First-principles data

CsLaMoO5 (P4/nmm) (at 6 GPa) was studied in DFT (PBEsol), where its V/N equals 16 A^3/atom. Within DFT (PBE), ReMoO6 (P4/mmm) (+1% biaxial strain in the (001) plane) is found to have a V/N of 14 A^3/atom. Within r2SCAN meta-GGA, NbOsO4 (Cmmm, #65) (+1% strain applied along the [100] axis) is found to have a V/N of 11 A^3/atom. YScInN3 (P3m1, #156) (-3% strain applied along the [0001] axis) was studied in DFT (PBEsol), where its V/N equals 12 A^3/atom. Within PBE+D3, PbGeC2 (P-4m2, #115) (+2% strain applied along the [110] axis) is found to have a V/N of 15 A^3/atom. ZrW2MoN4 (P3m1) was studied in DFT (PBEsol), where its V/N equals 10 A^3/atom. ordered InTe0.75S0.25 (Cmmm, #65) (+1.6% isotropic strain within the (001) plane) was studied in PET-MAD-S 1.6 (machine-learned potential), where its V/N equals 32 A^3/atom. Within RPBE, ordered Sc0.6In0.4N (I4/mmm, #139) (+1% isotropic strain within the (001) plane) is found to have a V/N of 13 A^3/atom. PtNiSi (I-4m2, #119) was studied in DFT (PBEsol), where its V/N equals 14 A^3/atom. Within DFT (PBEsol), MgCd2ZnSe4 (R3m, #160) is found to have a V/N of 26 A^3/atom. AlNbO4 (Imm2) (+1% biaxial strain in the (001) plane) was studied in PET-MAD-S 1.6 (machine-learned potential), where its V/N equals 17 A^3/atom. Within DFT (PBEsol), ordered PbS0.6Te0.4 (R-3m, #166) (-0.8% isotropic strain within the (0001) plane) is found to have a V/N of 28 A^3/atom. Within SevenNet-0 (machine-learned potential), NaLaZr2O6 (Imm2, #44) is found to have a V/N of 14 A^3/atom. Within DFT (PBE), AgCuAl2 (P-6m2) (-1% biaxial strain in the (0001) plane) is found to have a V/N of 15 A^3/atom. Within PET-MAD-S 1.6 (machine-learned potential), AgCuIn2Se2S2 (P-4, #81) (+0.8% isotropic strain within the (100) plane) is found to have a V/N of 25 A^3/atom. Within PET-OMAD-S (machine-learned potential), α-Ti (P63/mmc) (+0.5% uniaxial strain along [1-100]) is found to have a V/N of 17 A^3/atom. When unstrained Ti (P63/mmc) is measured, the volume is 17.66 Å³/atom (diffraction). Within DFT-LDA, orthorhombic GeSe is found to have a V/N of 22 A^3/atom. In experiments on it, the volume is 22.57 Å³/atom (diffraction). Within GFN1-xTB (tight binding), PbSi3C4 (Amm2) (Imm2 order) is found to have a V/N of 13 A^3/atom. Within DFT (PBE), PtNi3 (P2/m, #10) is found to have a V/N of 12 A^3/atom. Within DFT (PBEsol), YNi2Al3 (P6/mmm, #191) is found to have a V/N of 16 A^3/atom. Within PET-OMAD-S (machine-learned potential), β-Ge3N4 (-1.5% isotropic strain within the (0001) plane) is found to have a V/N of 12 A^3/atom. Within CHGNet 0.3.0 (machine-learned potential), Pb2SnTiO6 (P4/mmm, #123) (at 3 GPa) is found to have a V/N of 13 A^3/atom. orthorhombic GdScO3 was studied in MACE-MPA-0+D3(BJ) (machine-learned potential), where its V/N equals 12 A^3/atom. Measurements on it find a volume of 12.47 Å³/atom (diffraction). PtPd2Ni3Si3 (Amm2, #38) (+0.8% isotropic strain within the (010) plane) was studied in PET-OMAD-S (machine-learned potential), where its V/N equals 12 A^3/atom. Within PET-OMAD-S (machine-learned potential), GaSe (P63/mmc, #194) is found to have a V/N of 21 A^3/atom. Measurements on GaSe (P-6m2) find a volume of 24.14 Å³/atom (diffraction). Within GFN1-xTB (tight binding), ordered Ni2Ge0.25Si0.75 (Imm2, #44) (at 4 GPa) is found to have a V/N of 12 A^3/atom. Zr2Nb3C2N3 (R3m, #160) (at 3 GPa) was studied in DFT (PBEsol), where its V/N equals 11 A^3/atom. chalcopyrite CdSnP2 (I-42d) was studied in PET-OMAD-S (machine-learned potential), where its V/N equals 25 A^3/atom. Within CHGNet 0.3.0 (machine-learned potential), BaAl2B2O7 (R32, #155) (+3% isotropic strain within the (0001) plane) is found to have a V/N of 16 A^3/atom. Within DFT (PBEsol), Ta2Nb2CN3 (C2/m, #12) is found to have a V/N of 11 A^3/atom. C (Fd-3m, #227) was studied in r²SCAN+rVV10, where its V/N equals 6 A^3/atom. Experiment gives it a volume of 5.67 Å³/atom (323 K, diffraction). Within PBE+U, EuNi3Al6 (Pmmn) is found to have a V/N of 16 A^3/atom.